Computed values

Formula	Space group	Case	Functional	Remark	Result	experiment
Nb4N5	I4/m	-	PBEsol	-	net spin moment 0.00 μB/atom	-
Fe₅Na₃O₉	C2/c, no. 15	-	r2SCAN+U	-	density 3.81 g/cm3; energy relative to competing phases 10 meV per atom	-
TcMoGe₂Si₂	P2₁/c, no. 14	-	r²SCAN	-	formation energy from the elements -0.30 eV atom⁻¹	-
CuCrO₄ (copper(II) chromate)	C2/c, no. 15	(11-2) surface plane	r2SCAN+U+rVV10	-	valence band maximum below the vacuum level 7.87 eV	-
Ni₈Sc₅B₆C₇	I4/mmm, no. 139	-	r²SCAN	-	cell volume per atom 10.1 A^3/atom	-
VW	Fd-3m	-	r²SCAN	-	G 65 GPa; modulus of elasticity in tension 179 GPa	-
Li8Zr4AsN7	P3m1	-	r²SCAN	-	formation energy from the elements -1.16 eV atom⁻¹	-
BiZrTe2	P21/m	-	r2SCAN+rVV10	-	net spin moment 0.00 μB/atom	-
Rh₄Sr₂B	I4/mmm, no. 139	-	r²SCAN	-	largest atomic magnetic moment 0.40 Bohr magnetons; μ0M 0.12 T; magnitude of the spin polarization at the Fermi level 48 %; min(E_non-FM) − EFM 6 meV per magnetic atom	-
Ti₆LaN₉	P-31m, no. 162	-	r²SCAN	-	density 4.67 g/cm3; energy relative to competing phases 7 meV per atom; E_coh 6.39 eV atom⁻¹	-
AlGeTe	R-3m	-	the study of doping limits (r2SCAN+rVV10, against HSE06's band edges)	-	p-type doping limit relative to the valence band maximum -0.66 eV	-
Ga₂BiO₃F₃	P31m, no. 157	-	r2SCAN+rVV10	-	formation energy from the elements -2.34 eV atom⁻¹	-
SiAs₂O₅ (100)	Cmc2₁, no. 36	-	r²SCAN	-	surface energy γ 0.04 J/m^2	-
MoZr₂CN	P4/nmm, no. 129	-	r²SCAN	-	bulk modulus B0 247 GPa	-
Be₅Ca	P6/mmm, no. 191	-	PBEsol	-	bulk modulus B0 85 GPa	-
V₂ZnBi₂O₉ (100)	Cmc2₁, no. 36	-	HSE06, as a correction to r2SCAN+rVV10	-	HSE06 ionization potential 8.63 eV; HSE06 electron affinity of the most stable surface 6.71 eV	-
orthorhombic perovskite neodymium indate	-	-	HSE06	4f levels left out	calculated energy band gap 4.26 eV	optical gap 4.13 eV (powder, diffuse reflectance)
Sc₄Se₅S	C2/m, no. 12	-	the study of doping limits (r2SCAN, against HSE06's band edges)	-	E_CBM − E_pin for n-type doping -0.88 eV; p-type doping limit relative to the valence band maximum 0.24 eV; lower of the n-type and p-type doping limits -0.88 eV	-
alpha-mercury sulfide	-	-	r2SCAN+rVV10	-	G 15 GPa; modulus of elasticity in tension 36 GPa	-
InS	I4/mmm	-	r2SCAN+rVV10	-	cell volume per atom 22.0 A^3/atom	InS (Pnnm): volume 23.29 Å³/atom (diffraction)
RhNiP₆ (001)	C2/m, no. 12	-	r²SCAN	-	surface energy γ 0.99 J/m^2	-
Zn₃PtNiSi	F-43m, no. 216	-	r²SCAN	-	density 9.61 g/cm3; energy relative to competing phases 83 meV per atom; E_coh 3.61 eV atom⁻¹; total DOS at the Fermi energy 0.33 per eV per atom	-
Ni3Al2Ge	P-3m1	-	r²SCAN	-	bulk modulus B0 177 GPa	-
W₄HfMg₉Li₂O₂₄	R3, no. 146	-	r2SCAN+U	-	density 6.02 g/cm3; energy relative to competing phases 28 meV per atom	-